First-principles data

M-YTaO4 (space group C2/c) was studied in r2SCAN+rVV10, where its calculated smallest direct gap equals 4.631 eV. In experiments on YTaO4 (C2/c), the band gap is 5.0 eV (transmittance).
Within DFT (LDA), Ba3Sn2 (space group P43212) (remark: doubtful: the k-points may have missed a band edge, or a crossing of bands) is found to have a m_e* of 1.10 m₀.
Within DFT-PBE, PbCd5Se6 (space group P3m1) (-1.2% isotropic strain within the (0001) plane) is found to have a strain energy E_s of 2.171 meV atom⁻¹ and an average in-plane normal stress (+ tensile, − compressive) of -0.816 GPa.
Within DFT-PBE, InGaAl2Sb4 (space group P-4m2) is found to have a minimum optical phonon frequency ω_min at the Γ point (imaginary modes negative) of 41.12 cm-1.
ordered WS0.25Se1.75 (space group P3m1) was studied in PBE+D3(BJ), where its calculated smallest direct gap equals 1.099 eV.
SiSe2 (space group Ibam) (on the lattice of SiS2) was studied in PBE0, where its calculated smallest direct gap equals 3.034 eV.
maldonite (Au2Bi) (P = 1 GPa) was studied in rVV10, where its volume equals 22.3 A^3/atom. As measured, Au2Bi (Fd-3m) at ambient pressure has a volume of 20.87 Å³/atom (diffraction).
Lu2Si2O7 (space group P21/m) was studied in r2SCAN+D3(BJ), where its E_form equals -3.50 eV per atom.